DFT (r2SCAN) gives In3Ga2Al3P8 (Cm) a volume of 22 Å³/atom.
DFT-PBE predicts that Cd3Pr (R-3m) (+2% biaxial strain in the (0001) plane) has a volume of 26 Å³/atom.
PET-OMat-S (machine-learned potential) predicts that Zr3Ag3Zn2 (Pmm2) has a volume of 19 Å³/atom.
MACE-MPA-0 (machine-learned potential) predicts that Pt3PdSi4 (Pm) has a volume of 15 Å³/atom.
DFT-PBEsol gives AlVAs2Br2 (I-4m2) (remark: doubtful) a volume of 22 Å³/atom.
rigid-ion Morse (force field) predicts that ZnSnO3 (Pnma) has a volume of 11 Å³/atom.
optB88-vdW gives zinc-blende SiSn a volume of 28 Å³/atom.
DFT-PBEsol predicts that Ca3ReH7 (P63/mmc) has a volume of 13 Å³/atom.
MACE-MPA-0 (machine-learned potential) gives Mg2Hg3Zn3S8 (P3m1) (-2% biaxial strain in the (0001) plane) a volume of 23 Å³/atom.
PBE+D3(BJ) gives CdZnTe2 (P3m1) a volume of 32 Å³/atom.
AM05 predicts that Nb3Sb (Pm-3n) has a volume of 18 Å³/atom. When it is measured, the volume is 18.24 Å³/atom (diffraction).
rVV10 predicts that B2NAs (C2/m) has a volume of 11 Å³/atom.
SevenNet-l3i5 (machine-learned potential) predicts that Mg2Pt (P6222) has a volume of 19 Å³/atom.
MACE-MPA-0 (machine-learned potential) gives Ba2H3NS6 (P-62m) a volume of 23 Å³/atom.
DFT (r2SCAN) gives alpha-WO3 (P4/nmm) a volume of 14 Å³/atom. In experiments on it, the volume is 13.83 Å³/atom (diffraction).
DFT-PBEsol gives GaSb3SeTe5 (Imm2) (+2% uniaxial strain along [010]) a volume of 29 Å³/atom.